Computed values

According to PET-OMat-S (machine-learned potential), Ca2TiMnBi4 (P-4m2, tetragonal) (remark: without LO-TO splitting) has a highest zone-center phonon frequency of 201 cm-1.

According to rev-vdW-DF2, silicon diselenide (SiSe2) (Ibam, orthorhombic) (lattice fixed to that of SiS2) has a hole mass (harmonic mean over directions) of 1.056 m_e.

At the GFN1-xTB (tight binding) level, NbPt3S6Se2 (P2/m, monoclinic) shows a lowest optical phonon at the zone centre (negative if imaginary) of -106.1 cm⁻¹.

According to GGA-PBE, AuAgZn2 (Fm-3m) has a lowest optical phonon at the zone centre (negative if imaginary) of 89.09 cm⁻¹.

According to MACE-MPA-0 (machine-learned potential), ZnSc2TiO6 (R3, rhombohedral) has a bulk modulus of 111 GPa.

At the GGA-PBE level, trigonal tellurium shows an elastic constant C33 of 63.09 GPa, an elastic constant C44 of 28.97 GPa, a Poisson's ratio (Hill average) of 0.214, a longitudinal speed of sound in a polycrystal of 2.581 km/s, a transverse speed of sound in a polycrystal of 1.557 km/s and an elastic Debye temperature of 156.6 K. Experiment gives Te (P3121) a C33 of 72.2 GPa (single crystal, 295 K, sound velocity), a C44 of 31.8 GPa (single crystal), a Poisson's ratio of 0.33 (hexagonal), a longitudinal speed of sound of 2610 m/s (hexagonal, 293 K), a transverse speed of sound of 1.41 km/s (polycrystal, 98% dense, ultrasonic pulse-echo) and a Debye temperature of 152 K (calorimetric, handbook value).

At the GGA-PBEsol level, NaZnAs (P4/nmm, tetragonal) (+2.25% (001) biaxial strain, out-of-plane dimension fixed) shows an energy relative to the unstrained cell of 5.898 meV/atom and a mean in-plane stress, positive in tension of 2.280 GPa.

According to r2SCAN+rVV10, tin diselenide (SnSe2) (Ibam, orthorhombic) has a mean electron effective mass of 0.49 m_e. In experiments on SnSe2 (P-3m1), the electron mass is 0.4 m_e (single crystal, effective mass, n-type, uncertainty 0.2).

At the r²SCAN level, indium oxide (In2O3) (P3_121, trigonal) (+1% (11-20) biaxial strain, out-of-plane dimension fixed) (remark: doubtful) shows a hole mass (harmonic mean over directions) of 1.989 m_e.

According to GGA-PBE, LaMnSi2 (Cmcm, orthorhombic) (+2% (010) biaxial strain, out-of-plane dimension fixed) has a net magnetic moment of 0.48 μB/atom. In the lab, unstrained LaMnSi2 (Cmcm) shows a saturation moment per atom of 0.45 μB (powder, 4.2 K, magnetisation extrapolated to infinite field).

According to GGA-PBEsol, Mg2CdFeO4 (P4/mmm, tetragonal) has a density of states within about 0.2 eV of the Fermi level of 0.393 states/eV per atom, a spin polarisation near the Fermi level of -71.23 % and a largest spin moment on one atom of 2.869 μB.

At the DFT-LDA level, tetragonal cesium superoxide (I4/mmm, tetragonal) (external pressure of 6 GPa) (remark: without LO-TO splitting) shows a highest zone-center phonon frequency of 1219 cm-1. In the lab, CsO2 (I4/mmm) at ambient pressure shows a highest zone-centre phonon of 1134 cm⁻¹ (powder, 295 K, Raman).

At the GGA-PBEsol level, ScCuSTe (Pmm2, orthorhombic) (uniaxial strain ∥ [001]: -3%) shows a volume of 20.4 Å³/atom.

At the DFT-LDA level, PdPTe (Cm, monoclinic) (under uniaxial strain of +2% in the [100] direction, other dimensions fixed) shows a density of states within about 0.2 eV of the Fermi level of 0.421 states/eV per atom, a mean Fermi velocity of 7.602 10⁵ m/s, an energy relative to the unstrained cell of 3.294 meV/atom and a uniaxial stress, positive in tension of 2.805 GPa.

According to PET-OMAD-S (machine-learned potential), ZrSi7C8 (P3m1) has a volume of 11.0 Å³/atom.

At the GGA-PBEsol level, Chevrel-phase NaMo6Se8 (external pressure of 2 GPa) shows a lattice constant a of 9.338 Å, a lattice constant c of 11.65 Å, a density of 6.964 g/cm³, a mean distance to the nearest neighbour of 2.526 Å, a shortest distance from Mo to its first shell of neighbours of 2.499 Å and a longest distance from Mo to its first shell of neighbours of 2.756 Å. When NaMo6Se8 (R-3) at ambient pressure is measured, a = 9.572, c = 11.716 Å (300 K, diffraction).